DFT results

With LDA (VWN), we obtain for zirconium tin sulfide (ZrSn3S8) in R-3m a hole eff. mass (directional harmonic avg.) of 0.942 m₀.

With r2SCAN, we obtain for Sn2SeTe3 in P3m1 (on the lattice of Mo2SeTe3) an electronic density of states near the Fermi level (within about 0.2 eV) of 0.581 states/eV per atom.

With PET-MAD-S 1.6+D3(BJ) (machine-learned potential), we obtain for WZ InP (remark: without LO-TO splitting) a highest optical phonon frequency at Γ of 329 cm-1. Experiment gives InP (zinc blende, F-43m) a highest zone-centre phonon of 305 cm⁻¹ (single crystal, 300 K, Raman scattering).

With r2SCAN, we obtain for ordered Sn0.5Si0.5O2 in I4_1md ((001) in-plane biaxial strain of +2.4%) an ε_⊥ (normal to the (001) plane) of -1.147 %.

Calculations on tetragonal PbTiO3 in P4mm with PBE yield a volume of 14.1 Å3/atom. Measurements on it find a volume of 12.67 Å³/atom (158 K, diffraction).

With PBEsol, we obtain for Mg3Cd in Pm-3m an electronic density of states near the Fermi level (within about 0.2 eV) of 0.406 states/eV per atom and an average Fermi velocity of 10.36 10⁵ m/s.

Calculations on a sheet of Zr2Se3S3 with PBE (remark: doubtful) yield a conduction band minimum below the vacuum level of 5.18 eV.

Calculations on GaB2N3 in Imm2 (-1.6% biaxial strain in the (001) plane) with PET-OMAD-S (machine-learned potential) yield a volume of 7.2 Å3/atom.

Calculations on zinc-blende AlP in F-43m (+3% biaxial strain in the (111) plane) with PBEsol yield a unit cell dimension a of 5.553 Å, a crystal density of 2.252 g/cm3, an average nearest-neighbor distance of 2.373 Å, a shortest center-to-vertex distance in the Al coordination polyhedron of 2.373 Å, a longest Al–neighbour distance in the first coordination sphere of 2.415 Å and an ε_⊥ (normal to the (111) plane) of -1.600 %. As measured, unstrained AlP (cubic, F-43m) has a = 5.451 Å. As measured, unstrained AlP (zincblende, F-43m) has a density of 2.42 g/cm³ (298 K).

Calculations on AuCuIn2Sn4 intermetallic in P-3m1 with PET-OMat-S (machine-learned potential) yield a G_Hill of 9.98 GPa, a Young's modulus E in the Hill approximation of 27.11 GPa, a C11 of 53.01 GPa, a C12 of 32.14 GPa, a C13 of 25.83 GPa and a C33 of 31.41 GPa.

Calculations on YScN2 in P-1 with PBE yield a formation energy per atom of -1.76 eV atom⁻¹.

Calculations on calcium magnesium boride (CaMgB8) in Pmn2_1 with PET-OMat-S (machine-learned potential) yield a minimum optical phonon frequency ω_min at the Γ point (imaginary modes negative) of 123.7 cm-1.